Calculated properties

Ti2TaC3 (Cmmm) / DFT (r2SCAN) / cell volume per atom: 10.5 Å³/atom
SrMgHg10Se4S8 (P1), no spin / r2SCAN+rVV10 / cell volume per atom: 26.0 Å³/atom
hexagonal indium manganite (P63cm) / a learned potential, on slabs that it relaxed and DFT didn't / area-weighted surface energy of the Wulff shape (MLIP-relaxed slabs, no DFT relaxation): 1.31 J/m^2 / area fraction of the dominant facet family in the Wulff shape (MLIP-relaxed slabs, no DFT relaxation): 58 % / flatness of the equilibrium crystal shape from slabs relaxed with a machine-learning potential rather than DFT: 1 / Wulff shape elongation (MLIP-relaxed slabs, no DFT relaxation): 1.58 / ECS sphericity from MLFF-relaxed slabs without DFT relaxation: 0.91
LiGaZrSn2Ta2O13 (C2221) / derived from the study of a defect (r2SCAN, against HSE06's band edges), and from the study of self-trapping (r2SCAN, with the carrier's self-interaction removed) / reaction energy for replacement of a hole by a proton: -1.87 eV
Nd3Y2Ge3 (P63/mcm) / DFT (r2SCAN) (remark: 4f moments left out; the magnetic order is undecided) / magnetic moment: 0.11 μB/atom
Ga3BAs4 (I-42m) / DFT (r2SCAN) / calculated Eg: 1.19 eV
LaY3Al4O12 (Pm) / DFT (r2SCAN) / D_calc: 5.64 g/cc / formation energy ΔEcp relative to the most competing phases: 19 meV/atom / cohesive energy: 6.85 eV/atom
MgBeTe2 (I-42d) / DFT (r2SCAN) / cell volume per atom: 27.7 Å³/atom
RbGaS2 (C2/c) / r2SCAN+rVV10 / cell volume per atom: 25.9 Å³/atom [experiment: volume = 26.01 Å³/atom (293 K, diffraction)]
Al3Si11C10N4 (P-4m2) / DFT (PBEsol) / bulk elastic modulus: 220 GPa
Pt3In5 (C2/m) / the RPA on formation and cohesion (on r2SCAN's orbitals) (remark: from fcc In) / random-phase-approximation (RPA) formation energy: -0.54 eV/atom
NaRuO3 (Pn-3) / DFT (r2SCAN) / D_calc: 4.45 g/cc / formation energy ΔEcp relative to the most competing phases: 51 meV/atom / cohesive energy: 4.54 eV/atom
ZrMnGe (P63mc) / DFT (r2SCAN) / shear modulus μ: 57 GPa / E: 146 GPa
L21 Cu2TiAl, (100) facet / DFT (r2SCAN) / surface energy σ: 2.14 J/m^2
Lu15AgBi16O48 (P1) / DFT (r2SCAN) / shear modulus μ: 40 GPa / E: 97 GPa
Sc6Ta3C6S2Cl (P-3m1) / DFT (r2SCAN) / cell volume per atom: 13.6 Å³/atom
ordered BaGe1.25Si0.75O5 (P1) / derived from a search for surface states (r2SCAN) (remark: may differ on a face or cut of like energy) / semilocal Eg(surface)/Eg(bulk): 92 %
CaTa2O6 (P42/mnm) / DFT (r2SCAN) / D_calc: 7.31 g/cc / formation energy ΔEcp relative to the most competing phases: 75 meV/atom / cohesive energy: 7.11 eV/atom
V3CS (Cmcm) / DFT (r2SCAN) / D_calc: 5.82 g/cc / formation energy ΔEcp relative to the most competing phases: 175 meV/atom / cohesive energy: 5.59 eV/atom / DOS(EF): 0.80 per eV per atom
Pd9Zn9Si2 (P21/c) / DFT (PBEsol) / magnetic moment: 0.00 μB/atom
Na2NdPd2 (P4/mbm) / DFT (r2SCAN) / D_calc: 5.51 g/cc / formation energy ΔEcp relative to the most competing phases: 339 meV/atom / DOS(EF): 0.42 per eV per atom
Nb2WC3 (P-62m), (30-31) facet / DFT (r2SCAN) / vacuum work function: 3.61 eV
AlNbS2I5 (C2/m) / rev-vdW-DF2 / magnetic moment: 0.00 μB/atom
PbCu6MnW8O32 (P1) / r2SCAN+U / max. atomic moment: 4.22 μ_B / saturation magnetization: 0.00 T / energy of the lowest non-ferromagnetic order relative to the ferromagnetic state: -6 meV per magnetic atom
SiPSe (P21/c) / r2SCAN+rVV10 / D_calc: 3.25 g/cc / formation energy ΔEcp relative to the most competing phases: 21 meV/atom / cohesive energy: 4.01 eV/atom
CuTi8N4S8 (R-3m) / DFT (r2SCAN) / D_calc: 4.19 g/cc / formation energy ΔEcp relative to the most competing phases: 88 meV/atom / cohesive energy: 5.54 eV/atom / DOS(EF): 0.33 per eV per atom
NaDyS2 (R-3m) / r2SCAN+rVV10 / E_form: -2.16 eV/atom
HgV2TeO8 (P21/c) / hybrid DFT (HSE06) / calculated Eg: 3.58 eV
PtIn (C2/m), (31-1) facet / DFT (r2SCAN) / vacuum work function: 4.47 eV
NaSbOF4 (C2/c) / r2SCAN+rVV10 / D_calc: 3.98 g/cc / formation energy ΔEcp relative to the most competing phases: -2 meV/atom / cohesive energy: 4.04 eV/atom
La2(CN2)3 (C2/m) / hybrid DFT (HSE06) / calculated direct band gap: 3.85 eV / bandgap calculated with spin–orbit coupling (SOC): 3.83 eV / D_calc: 4.01 g/cc / formation energy ΔEcp relative to the most competing phases: -297 meV/atom
Sr12GeAs3N4 (Pm), species: N2, start: crystal / DFT (r2SCAN) / first-step weight loss due to N2 release: 0.50 %